| Formula | Symmetry | System | Functional | Remark | Result | measured |
|---|---|---|---|---|---|---|
| monoclinic zinc lead tin telluride ZnPbSn2Te4 | #10 | - | DFT (r2SCAN) | - | mean distance from the Zn site to its 6 nearest neighbours 3.011 Å | - |
| beta-tin | - | ε_[110] = -3%, uniaxial | DFT (r2SCAN) | - | density of states within about 0.2 eV of the Fermi level 0.438 states/eV per atom; mean Fermi velocity 13.17 10⁵ m/s; Drude plasma energy (mean over directions) 8.939 eV; resistivity times mean free path, ρλ (mean over directions) 8.880 10⁻¹⁶ Ω m²; energy relative to the unstrained cell 6.114 meV/atom; uniaxial stress, positive in tension -2.592 GPa | - |
| SrIr2B2 | Fddd | - | DFT (PBEsol) | - | formation energy -0.6 eV per atom | - |
| rhombohedral ordered Mg0.5Zn0.5O | #160 | under an applied pressure of 2 GPa | MGGAC | - | theoretical band gap 2.4 eV | Mg0.5Zn0.5O (alloy, P63mc): band gap = 4.5 eV (film) |
| monoclinic Mg4SSe2Te | #12 | - | DFT (r2SCAN) | - | theoretical smallest direct gap 1.681 eV | - |
| tetragonal hafnium platinum oxide HfPtO4 | #109 | - | DFT (r2SCAN) | without LO-TO splitting | highest zone-center phonon frequency 784 cm⁻¹ | - |
| tetragonal Cs-Rb-Ca-Bi compound CsRbCa2Bi2 | #99 | - | MS0 | - | volume 45 Å³ per atom | - |
| IBr3 | P-1 | at 3 GPa | DD-RSH-CAM | - | theoretical smallest direct gap 2.044 eV | - |
| tetragonal cadmium zinc selenide Cd2ZnSe3 | #119 | under an applied pressure of 6 GPa | DFT (PBEsol) | - | theoretical band gap 0.8 eV | Cd2ZnSe3 (alloy, P63mc) at ambient pressure: band gap = 1.99 eV (295 K, photoluminescence) |
| cubic V-Al-Zn compound V6AlZn | #200 | - | AM05 | doubtful: it includes the strain energy of another functional's geometry | formation energy 0.0 eV per atom | - |
| tetragonal palladium nickel copper silicide PdNiCuSi | #119 | - | DFT (r2SCAN) | - | resistivity times mean free path, ρλ (in the basal plane) 11.00 10⁻¹⁶ Ω m²; resistivity times mean free path, ρλ (along c) 5.979 10⁻¹⁶ Ω m² | - |
| trigonal Ti5MoC3N3 | #156 | - | DFT (r2SCAN) | - | formation energy -1.3 eV per atom | - |
| SrCaSc4O8 | F-43m | - | DFT (r2SCAN) | - | static dielectric constant 18 | - |
| HfAuIn | F-43m | - | SCAN | - | theoretical smallest direct gap 1.212 eV | - |
| Cu3Au-type TaIr3 | - | under an applied pressure of 8 GPa | hybrid DFT (HSE06) | - | volume 14 Å³ per atom | TaIr3 (Pm-3m) at ambient pressure: volume = 14.67 Å³/atom (diffraction) |
| cubic Hf-Ti-Mo-Zn compound HfTiMoZn | #216 | - | DFT (PBEsol) | without LO-TO splitting | highest zone-center phonon frequency 218 cm⁻¹ | - |